Computed values

Calculations on wurtzite CdS (P6₃mc) (+0.5% uniaxial strain along [1-100]) with PET-OMAD-S (machine-learned potential) yield a volume of 25 Å³ per atom. As measured, unstrained CdS (P63mc) has a volume of 25.12 Å³/atom (diffraction).

Calculations on HoCoC (P4₂/mmc) (at 2.5 GPa) with SevenNet-l3i5 (machine-learned potential) yield a volume of 15 Å³ per atom.

Calculations on ordered Ge₀.₅Sn₀.₅S₀.₂₅Te₀.₆₂₅Se₀.₁₂₅ (P2/m) (+3% biaxial strain in the (001) plane) with DFT (r2SCAN) (remark: doubtful) yield a volume of 28 Å³ per atom.

With PET-MAD-S 1.6 (machine-learned potential), we obtain for C14 TiCr₂ (at 9 GPa) a volume of 13 Å³ per atom. In experiments on TiCr2 (P63/mmc) at ambient pressure, the volume is 14.05 Å³/atom (diffraction).

With MACE-MPA-0 (machine-learned potential), we obtain for Cd₄HfSiO₈ (P2/m) a volume of 12 Å³ per atom.

Calculations on ordered WS₁.₅Se₀.₅ (Cm) with SevenNet-0+D3(BJ) (machine-learned potential) yield a volume of 18 Å³ per atom.

Calculations on AgRhSe₂ (R3̄m) with DFT-LDA yield a volume of 19 Å³ per atom.

Calculations on ordered Cs₀.₅Rb₀.₅LiTe (P4mm) with DFT (r2SCAN) yield a volume of 34 Å³ per atom.

Calculations on Ca₂Au₅Al₂ (P4/mmm) (+0.5% biaxial strain in the (100) plane) with SG4 yield a volume of 20 Å³ per atom.

With r2SCANh+SOC, we obtain for ordered In₀.₂Al₀.₈P₀.₄As₀.₆ (I4̄m2) a volume of 23 Å³ per atom.

Calculations on Ba₉Ge₄O (I4/m) (+1% uniaxial strain along [001]) with SevenNet-0 (machine-learned potential) yield a volume of 37 Å³ per atom.

With SevenNet-0 (machine-learned potential), we obtain for MgTa₂S₄ (Imm2) (at 12 GPa) a volume of 17 Å³ per atom.

Calculations on Cu₂CdGeS₂Te₂ (P1) with DFT (r2SCAN) yield a volume of 24 Å³ per atom.

With DFT (r2SCAN), we obtain for Pd₄AgAu₂ (C2) (C2 order) a volume of 16 Å³ per atom.

Calculations on Fe₅PtPd₃Ni (P4mm) (-0.5% biaxial strain in the (100) plane) with SevenNet-l3i5 (machine-learned potential) yield a volume of 14 Å³ per atom.

With HSE06+D3(BJ), we obtain for C₂₄H₁₂B₂N₄S₄ (P1̄) a volume of 12 Å³ per atom. Experiment gives C24H12B2N4S4 (P-1) a volume of 12.65 Å³/atom (173 K, diffraction).